DFT results

1. Ge1 Hf1 O8 Si2 (P3m1, trigonal), 3 GPa: HSE06@PBE calculated band-gap energy 6.1 eV
2. Fe2PtNi (Cmmm), -2% uniaxial strain along [001]: PBE a-axis lattice constant 5.202 Å, lattice constant b 7.488 Å, cell parameter along the c axis 2.594 Å, volumetric mass density 12.01 g/cm³, mean nearest-neighbor separation 2.594 Å, distance from nickel to the closest atom in its first coordination shell 2.594 Å
3. Ca1 O2 Sn1, free-standing 2D crystal, +0.8% in-plane biaxial strain: PBE electron affinity χ 2.0 eV
4. Ni4GeSi3 (Pm): GFN1-xTB (tight binding) (remark: doubtful: it relaxed to a cell whose proportions differ from the given one's by over 8%) Hill shear modulus 24.64 GPa, Hill-averaged Young's modulus 67.74 GPa
5. Pb3 Pt1 Se3 Te1 (P4/mmm, tetragonal): PBEsol calculated band-gap energy 0.0 eV
6. Nb1 O4 Sc1 (Pmn21, orthorhombic), in the unit cell of YNbO4: PBEsol (remark: doubtful) average electron effective mass 4.41 m0
7. Pt1 S6 Se2 Sn3 (Cm, monoclinic), 2 GPa: r2SCAN+D3(BJ) longest Sn–X distance (X = first-shell neighbor) 2.672 Å, relative volume change -5.463 %
8. ordered Zr0.5Ti0.5Ge (R-3m, rhombohedral), -0.8% strain applied along the [0001] axis: LDA (remark: doubtful) mean Fermi velocity ⟨v_F⟩ 3.755 10⁵ m/s
9. ordered Ti0.5Zr0.5O2 (P4/nbm, tetragonal): PBE average electron effective mass 3.13 m0
10. Co2 La1 Si2 Y1 (P4mm, tetragonal), 6 GPa: PBEsol cell volume per atom 17 Å3/atom
11. Co3 Ge4 Pd1 (Pm, monoclinic): PET-OMat-S (machine-learned potential) formation energy -0.3 eV per atom
12. Hf1 Nb2 O8 W1 (Cmm2, orthorhombic): PET-OMat-S (machine-learned potential) B_0 203 GPa
13. Heusler LuAu2In, under biaxial strain of +1.5% in the (001) plane: SevenNet-l3i5 (machine-learned potential) cell volume per atom 21 Å3/atom [experiment: unstrained LuAu2In (Fm-3m): volume 19.84 Å³/atom (diffraction)]
14. rock-salt InN (Fm-3m): LDA density of states N(E) averaged over approximately E_F ± 0.2 eV 0.038 states/eV per atom
15. Mg5 O7 Zn2 (C2/m, monoclinic), +1.5% strain applied along the [010] axis: r2SCAN+D4 calculated band-gap energy 3.8 eV
16. Ba2 Nb1 S6 Si1 (P-3m1, trigonal): MACE-MPA-0 (machine-learned potential) single-crystal elastic constant C11 81.08 GPa, single-crystal elastic constant C12 30.90 GPa, single-crystal elastic constant C13 23.33 GPa, single-crystal elastic constant C33 97.24 GPa, single-crystal elastic constant C44 -5.76 GPa